| Crystal | Symmetry | Case | Theory | Volume [Å³/atom] | expt. |
|---|---|---|---|---|---|
| normal spinel magnesium orthotitanate | - | - | r²SCAN | 10.5 | - |
| Hf2TiN3 | Immm | - | PET-OMAD-S (machine-learned potential) | 10.7 | - |
| Ti2Mo3WC3 | P3m1 | - | HSE | 12.3 | - |
| HgTe (mercury telluride) | P3221 | under biaxial strain of -1% in the (11-20) plane | HSE | 32.6 | unstrained HgTe (F-43m): volume 33.85 Å³/atom (diffraction) |